Computed values

We ran GGA-PBEsol on a neutral gallium-on-aluminum antisite defect (Ga_Al) (site 6 of 7) in GaAl₇As₄Sb₄ (space group R3m) (48-atom simulation cell) and found that its calculated max. energy gap near E_F is 0.393 eV and its calculated E_LUMO − E_HOMO is 0.393 eV. We ran r²SCANh on CdZn₃Se₄ (space group P4̄m2) and found that its calculated max. energy gap near E_F is 2.154 eV and its calculated E_LUMO − E_HOMO is 2.154 eV. In the lab, CdZn3Se4 (alloy, F-43m) shows a band gap of 2.46 eV (film, 15 K, photoluminescence). When substitutional gallium on the niobium site (Ga_Nb) in Ba₂LaNbO₆ (space group C2/m) (substitution level 1/4) is calculated with RS-DDH, the calculated max. energy gap near E_F is 3.406 eV, the calculated E_LUMO − E_HOMO is 0.704 eV, the net μ_spin per cell is 2 μ_B and the largest on-site spin moment is 0.352 μ_B. When Cu₂CdSiS₄ (space group Pmn2₁) is calculated with evGW0@r²SCAN, the calculated max. energy gap near E_F is 1.828 eV and the calculated E_LUMO − E_HOMO is 1.828 eV. Experiment gives it a band gap of 2.52 eV (powder, UV/Vis/NIR diffuse reflectance). We ran TM on silver aluminum ditelluride (space group I4̄2d) and found that its calculated max. energy gap near E_F is 1.448 eV and its calculated E_LUMO − E_HOMO is 1.448 eV. As measured, it has a band gap of 2.27 eV (chalcopyrite, 300 K). We ran GGA-PBEsol on substitutional zirconium on the vanadium site (Zr_V) in tetragonal scheelite bismuth vanadium tetraoxide (substitution level 1/4) and found that its calculated max. energy gap near E_F is 1.821 eV and its calculated E_LUMO − E_HOMO is 0.000 eV. We ran HSE on substitutional lead on the arsenic site (Pb_As) in SrAs (space group P6̄m2) (with 6.25% lead) and found that its calculated max. energy gap near E_F is 0.289 eV and its calculated E_LUMO − E_HOMO is 0.000 eV. When MgAg₂SiTe₄ (space group I4̄2m) is calculated with RS-DDH, the calculated max. energy gap near E_F is 1.301 eV and the calculated E_LUMO − E_HOMO is 1.301 eV. We ran PBE0 on wolframite-type magnesium wolframate and found that its calculated max. energy gap near E_F is 5.730 eV and its calculated E_LUMO − E_HOMO is 5.730 eV. In the lab, it shows a band gap of 4.06 eV (wolframite, direct, optical absorption). We ran r²SCANh on β-gallium sesquiselenide (space group Cc) and found that its calculated max. energy gap near E_F is 2.209 eV and its calculated E_LUMO − E_HOMO is 2.209 eV. When Ga2Se3 (Cc) is measured, the band gap is 1.96 eV (β, 300 K, indirect, electroabsorption). When Na substituting for Li (site 2 of 2) in Cs2Li3GaO4 (space group Ibam) (1 in 12) is calculated with evGW0@r²SCAN, the calculated max. energy gap near E_F is 6.322 eV and the calculated E_LUMO − E_HOMO is 6.322 eV. When SnSSe (space group R3m) is calculated with GW (G₀W₀@r²SCAN), the calculated max. energy gap near E_F is 1.432 eV and the calculated E_LUMO − E_HOMO is 1.432 eV. Experimentally, SnSSe (alloy, P-3m1) has a band gap of 1.59 eV (nanostructure, diffuse reflectance). We ran r²SCAN on Ga₃Al₂N₂P₃ (space group Cm) and found that its calculated max. energy gap near E_F is 0.523 eV and its calculated E_LUMO − E_HOMO is 0.523 eV. We ran AM05 on substitutional molybdenum on the magnesium site (Mo_Mg) in MgVO₃ (space group Cmcm) (with 25% molybdenum) and found that its calculated max. energy gap near E_F is 2.227 eV and its calculated E_LUMO − E_HOMO is 0.281 eV. We ran GW (G₀W₀@r²SCAN) on substitutional bromine on the chlorine site (Br_Cl) in TlCdF₂Cl (space group P4mm) (with 25% bromine) and found that its calculated max. energy gap near E_F is 4.462 eV and its calculated E_LUMO − E_HOMO is 4.462 eV. When ReGaSi (space group P4/nmm) is calculated with HSE, the calculated max. energy gap near E_F is 0.705 eV and the calculated E_LUMO − E_HOMO is 0.705 eV.